When ZrSn$_2$S$_5$Se in No. 156 is calculated with PET-OMat-S+D3(BJ) (machine-learned potential) (remark: without LO-TO splitting), the highest-frequency Γ mode without LO–TO splitting is 350 cm-1.
When HfScZn$_2$ in No. 225 is calculated with r²SCAN (remark: without LO-TO splitting), the highest-frequency Γ mode without LO–TO splitting is 230 cm-1.
When Zn$_3$S$_2$Te in No. 119 is calculated with GGA-PBEsol (remark: without LO-TO splitting), the highest-frequency Γ mode without LO–TO splitting is 304 cm-1.
We ran rVV10 on AlS in No. 194 (under an applied pressure of 6 GPa) (remark: without LO-TO splitting) and found that its highest-frequency Γ mode without LO–TO splitting is 517 cm-1.
When CaMnF$_6$ in No. 148 (+1.5% isotropic strain within the (0001) plane) is calculated with HSE (remark: without LO-TO splitting), the highest-frequency Γ mode without LO–TO splitting is 656 cm-1.
We ran DFT-LDA on SnO in No. 31 (remark: without LO-TO splitting) and found that its highest-frequency Γ mode without LO–TO splitting is 480 cm-1.
We ran r²SCAN on BaTiN2 in P4/nmm (remark: without LO-TO splitting) and found that its highest-frequency Γ mode without LO–TO splitting is 798 cm-1.
We ran GGA-PBEsol on Rb$_2$VI$_3$F in No. 71 (remark: without LO-TO splitting) and found that its highest-frequency Γ mode without LO–TO splitting is 304 cm-1.
When Ag$_2$LuGaSe$_4$ in No. 82 is calculated with r²SCAN (remark: without LO-TO splitting), the highest-frequency Γ mode without LO–TO splitting is 236 cm-1.
We ran r²SCAN on Sc2Ag3 in I4/mmm (at 7.5 GPa) (remark: without LO-TO splitting) and found that its highest-frequency Γ mode without LO–TO splitting is 253 cm-1.
When LiFeHf$_2$O$_6$ in No. 146 (lattice fixed to that of LiFeTi$_2$O$_6$) is calculated with GGA-PBEsol (remark: without LO-TO splitting), the highest-frequency Γ mode without LO–TO splitting is 763 cm-1.
We ran r²SCAN on CaInAlGe$_2$ in No. 156 (lattice fixed to that of SrInAlGe$_2$) (remark: without LO-TO splitting) and found that its highest-frequency Γ mode without LO–TO splitting is 257 cm-1.
We ran GGA-PBEsol on Cu$_7$Sn in No. 225 (remark: without LO-TO splitting) and found that its highest-frequency Γ mode without LO–TO splitting is 262 cm-1.
We ran GGA-PBEsol on wurtz-stannite Ag$_2$CdSiS$_4$ (sheared by +2.4% between the [010] and [100] axes) (remark: without LO-TO splitting) and found that its highest-frequency Γ mode without LO–TO splitting is 512 cm-1.
When LaIn$_2$O$_4$I in No. 123 is calculated with MACE-MPA-0 (machine-learned potential) (remark: without LO-TO splitting), the highest-frequency Γ mode without LO–TO splitting is 496 cm-1.
We ran r²SCAN+D3(BJ) on Sn$_2$GeSSe$_5$ in No. 156 (remark: without LO-TO splitting) and found that its highest-frequency Γ mode without LO–TO splitting is 327 cm-1.
We ran GGA-PBEsol on BaHfBi$_2$ in No. 166 (remark: without LO-TO splitting) and found that its highest-frequency Γ mode without LO–TO splitting is 124 cm-1.
We ran r²SCAN on AgCNS in No. 58 (-0.75% isotropic strain within the (001) plane) (remark: without LO-TO splitting) and found that its highest-frequency Γ mode without LO–TO splitting is 2177 cm-1. Experiment gives unstrained AgCNS (C2/c) a highest zone-centre phonon of 2150 cm⁻¹ (powder, Raman).
When TiNi$_4$Cu in No. 216 is calculated with SevenNet-0 (machine-learned potential) (remark: without LO-TO splitting), the highest-frequency Γ mode without LO–TO splitting is 422 cm-1.
We ran r²SCAN on InAl2BP4 in P3m1 (remark: without LO-TO splitting) and found that its highest-frequency Γ mode without LO–TO splitting is 705 cm-1.
When Cs2RbSbF6 in Fm-3m is calculated with DFT-LDA (remark: without LO-TO splitting), the highest-frequency Γ mode without LO–TO splitting is 508 cm-1.
We ran r²SCAN on Hf$_2$TiCoV$_4$Ge$_4$ in No. 38 (under an applied pressure of 15 GPa) (remark: without LO-TO splitting) and found that its highest-frequency Γ mode without LO–TO splitting is 378 cm-1.
When YNi4Ge in Cmmm is calculated with HSE (remark: without LO-TO splitting), the highest-frequency Γ mode without LO–TO splitting is 311 cm-1.
When Hg$_3$Zn$_3$SeTe$_5$ in No. 156 (under an applied pressure of 1.5 GPa) is calculated with r²SCAN (remark: without LO-TO splitting), the highest-frequency Γ mode without LO–TO splitting is 223 cm-1.